Simulation summary

formula & symmetry & case & lab value & method & remark & result \\
\hline
ErZr2Sn & Cmcm & - & - & DFT-r2SCAN & - & rigidity modulus 34 GPa; elastic modulus 89 GPa \\
(001) La$_{2}$MoN$_{3}$ surface & Immm & slab: large & - & DFT-r2SCAN & - & E$_{ad}$ of O using r²SCAN -1.01 eV \\
Y2MoO6 & C2/c & interstitial N & - & the study of a defect (r²SCAN, against HSE06's band edges) & - & ΔH$_{f}$ of the defect at E$_{F}$ = E$_{VBM}$ + E$_{g}$/2 in its most favorable growth limit 4.65 eV; interstitial formation energy at mid-gap (elemental reference) 3.62 eV \\
LiZnAsO$_{4}$ & R3 & - & - & r²SCAN+rVV10 & - & theoretical density 3.99 g/cc; energy relative to competing phases -18 meV atom⁻¹; cohesive energy 4.33 eV atom⁻¹ \\
(10-1) Ta$_{2}$S$_{3}$ surface & P2$_{1}$/m & - & - & DFT-r2SCAN & on (10−1), O next to Ta, H to S & activation barrier E$_{a}$ for H$_{2}$O(ads) dissociation calculated with the r2SCAN functional 1.19 eV; activation barrier E$_{a}$ for dissociative adsorption of H$_{2}$O(g) calculated with the r2SCAN functional 0.37 eV; r2SCAN dissociative adsorption energy of H$_{2}$O (adjacent fragments) 0.17 eV; E$_{TS}$ for H$_{2}$O dissociation in r2SCAN 0.373 eV \\
(010) BiInO$_{4}$ surface & Cmmm & - & - & DFT-r2SCAN & - & γ$_{surf}$ 0.6 J/m^2 \\
MnFeCoNi & F-43m & - & MnFeCoNi (fcc, Fm-3m): saturation moment per atom = 0.19 μB (as-cast, not at 0 K) & DFT-r2SCAN & - & largest site-resolved magnetic moment 3.61 Bohr magnetons; net magnetization 2.35 T; abs((N_↑ − N_↓)/(N_↑ + N_↓)) at E$_{F}$ 48 %; FM stabilisation energy against the most favourable competing order 196 meV per magnetic atom \\
V$_{2}$CAs & P6$_{3}$/mmc & - & - & DFT-r2SCAN & - & atomic volume 12 Å^3/atom \\
Sc$_{3}$AlO$_{6}$ & R-3 & - & - & r²SCAN, with faces that a learned potential relaxed and DFT didn't & - & 5 nm particle formation energy from slabs optimized with a machine learning potential rather than DFT -3.570 eV atom⁻¹ \\
ZnMoN2 & P63mc & (10-10) surface & - & DFT-r2SCAN & - & E$_{ad}$ of O using r²SCAN -1.942 eV \\
BaTi4O9 & Pmmn & - & - & DFT-r2SCAN & - & total magnetic moment per atom 0.0 Bohr magnetons per atom \\
(110) Cd$_{3}$ZnS$_{4}$ surface & P-43m & - & - & r²SCAN+rVV10 & - & γ$_{surf}$ 0.6 J/m^2 \\
Ba$_{6}$Al$_{2}$O$_{8}$(O$_{2}$) & I4/m & - & - & HSE06 with spin-orbit coupling where it matters, at 300 K & - & electron density-of-states effective mass (HSE06) 2.03 m_0 \\
CoRu$_{6}$Ga & P4/mmm & - & - & DFT-r2SCAN & - & total magnetic moment per atom 0.0 Bohr magnetons per atom \\
(110) ThOs$_{2}$SiC surface & Cmcm & - & - & DFT-r2SCAN & - & work function 3.0 eV \\
orthorhombic molybdenum(VI) oxide & - & - & - & G₀W₀@r²SCAN & - & calculated difference between the direct and fundamental G0W0 band gaps without excitonic effects 0.98 eV \\
MnRhAl$_{2}$ & P4/mmm & $\mathrm{Vac_{Mn}}$[0] center & - & DFT-r2SCAN & - & change in net magnetic moment per vacancy -1.9 Bohr magnetons \\
Bi$_{5}$Al$_{3}$Br$_{12}$ & R-3c & - & - & DFT-HSE06 & - & calculated E$_{g}$ (direct) 2.21 eV; calculated E$_{g}$ (with SOC) 1.83 eV \\
CaRh3P2 & C2/m & (11-3) surface & - & DFT-r2SCAN & - & γ$_{surf}$ 1.3 J/m^2 \\
Pd7TlGe2 & C2/m & - & - & DFT-r2SCAN & - & total magnetic moment per atom 0.0 Bohr magnetons per atom \\
Sn$_{9}$(SCN)$_{7}$NSF$_{8}$ & Cm & spin polarization neglected & - & HSE06+D3 & - & atomic volume 20 Å^3/atom \\
ScCo3C & Pm-3m & (211) surface & - & DFT-r2SCAN & - & γ$_{surf}$ 2.5 J/m^2 \\
ThRhSi3 & I4mm & (112) surface & - & DFT-r2SCAN & - & γ$_{surf}$ 1.4 J/m^2 \\
cubic niobium monocarbide & - & - & shear modulus = 198 GPa (room-temperature experiment of Brown et al. 1966), Young's modulus = 488 GPa (room-temperature experiment of Brown et al. 1966) & DFT-r2SCAN & - & rigidity modulus 215 GPa; elastic modulus 524 GPa \\